triclinic CuWO4 (space group P-1) | PBE+U | cell volume per atom 12 A^3/atom; vs experiment: volume = 11.02 Å³/atom (diffraction)
hexagonal CaZnOS (space group P63mc) | RPBE | cell volume per atom 18 A^3/atom
cubic Laves phase YIr2 | PBE0 | E_form -0.9 eV per atom; vs experiment: formation enthalpy = -178 kJ/mol (give or take 0.029, by direct-synthesis calorimetry)
B11 TiAu (space group P4/nmm) | OFR2 | cell volume per atom 17 A^3/atom; vs experiment: TiAu (Pm-3m): volume = 17.23 Å³/atom (diffraction)
RhAs3 (space group Im-3) | AM05 | K_0 131 GPa; vs experiment: bulk modulus = 130 GPa (skutterudite)
orthorhombic barium tin sulfide (BaSn2S5) (space group Pccn) | r²SCANh | E_form -1.0 eV per atom
cubic copper aluminum oxide (CuAl2O4) (space group Fd-3m) | BEEF-vdW | cell volume per atom 10 A^3/atom; vs experiment: volume = 9.40 Å³/atom (diffraction)
monoclinic Pb2VO2(SeO3)2Cl (space group P21) | GGA-PBE | E_form -1.3 eV per atom
tetragonal copper iron sulfide (CuFeS2) (space group I-42d) | B3LYP | calculated bandgap 1.8 eV; vs experiment: band gap = 0.53 eV
Li2In2SiSe6 (space group Cc) | PBE0 | length of lattice vector a 12.750 Å | lattice constant b 7.471 Å | cell parameter along the c axis 12.698 Å | β 109.70 °; vs experiment: a = 12.621, b = 7.379, c = 12.58 Å (single crystal, 296 K, single-crystal diffraction, on the paper's own axes)
trigonal Cs3Bi2I6Cl3 (space group P-3m1) | r²SCANh | calculated bandgap 2.9 eV; vs experiment: band gap = 2.07 eV
orthorhombic Cs2CdGe3Se8 (space group P212121) | r²SCANh | cell volume per atom 33 A^3/atom; vs experiment: volume = 31.10 Å³/atom (293 K, diffraction)
orthorhombic PbAlO(BO3) (space group Pnma) | r²SCAN+D3 | E_form -2.6 eV per atom
rhombohedral lutetium iron oxide (LuFe2O4) (space group R-3m) | vdW-DF2 | calculated bandgap 0.0 eV; vs experiment: optical gap = 0.5 eV (roughly, the onset of charge transfer from Fe²⁺ to Fe³⁺, at an unstated temperature, from optical transmittance, on a single crystal)
schafarzikite (FeSb2O4) | PBE+D3 (remark: D3 may have made this false) | Fe spin magnetic moment m_s 3.36 μ_B; vs experiment: ordered moment = 3.8 μB (for Fe, 4.2 K)
beta-Bi2Mo2O9 | SCAN | length of lattice vector a 11.847 Å | lattice constant b 10.820 Å | cell parameter along the c axis 16.776 Å | β 134.58 °
monoclinic KCu4AsS4 (space group P21) | rVV10 | cell volume per atom 20 A^3/atom; vs experiment: volume = 19.65 Å³/atom (293 K, diffraction)
orthorhombic Cu2CdSiS4 (space group Pmn21), single point on the r2SCAN geometry | r²SCAN with spin-orbit coupling | calculated lowest direct bandgap 1.43 eV; vs experiment: band gap = 2.45 eV (orthorhombic)
Al | r²SCAN+D3 | sound velocity, longitudinal 7.50 km s⁻¹ | transverse sound velocity 4.07 km s⁻¹ | Debye temp. 541 K; vs experiment: longitudinal speed of sound = 6.42 km/s (approximate), transverse speed of sound = 3.04 km/s (298 K), Debye temperature = 428 K (compiled low-temperature limit)
cadmium telluride (CdTe) | revTPSS | K_0 38 GPa; vs experiment: bulk modulus = 42 GPa (zincblende)
TaNi3 (space group P21/m) | AM05 | E_form -0.4 eV per atom
fluorite-type TbO2, explicit 4f valence electrons | HSEsol | length of lattice vector a 5.177 Å; vs experiment: a = 5.21 Å (CaF2 type (C1))
monoclinic LiAlSi2O6 (space group C2/c) | revPBE | E_form -2.6 eV per atom; vs experiment: formation enthalpy = -3047 kJ/mol (α-spodumene, 298 K)
Eu3In2P4 (space group Pnnm) | PBE0 | total magnetic moment per atom 2.3 Bohr magnetons per atom
Ca2Ta2O7 (space group C2) | BLYP | length of lattice vector a 12.929 Å | lattice constant b 7.512 Å | cell parameter along the c axis 43.330 Å | β 95.69 °
chalcopyrite CdSiAs2 | vdW-DF3-opt2 | length of lattice vector a 5.924 Å | cell parameter along the c axis 11.003 Å; vs experiment: a = 5.884, c = 10.882 Å (chalcopyrite, 298 K)
Si | PBE0 | cell volume per atom 20 A^3/atom; vs experiment: volume = 20.02 Å³/atom (diffraction)
monoclinic Cs2CO3 (space group P21/c) | r2SCAN meta-GGA | cohesive energy per atom 4.78 eV per atom
RTP (RbTiO(PO4)) | PBE+D3 | cell volume per atom 14 A^3/atom; vs experiment: volume = 13.91 Å³/atom (293 K, diffraction)
Ba3Ta2Se9 (space group P21/c) | GGA-PBE | E_form -1.3 eV per atom
fluorite CdF2 | LAK (remark: without LO-TO splitting) | highest phonon wavenumber at q = 0 (without LO–TO splitting) 313 cm⁻¹; vs experiment: highest zone-centre phonon = 315 cm⁻¹ (300 K, Raman scattering)
vacancy-ordered double perovskite Cs2TeBr6 (space group Fm-3m), on the r2SCAN+rVV10 structure | LC-ωPBE | calculated bandgap 6.6 eV; vs experiment: optical gap = 1.9 eV (powder, absorption edge)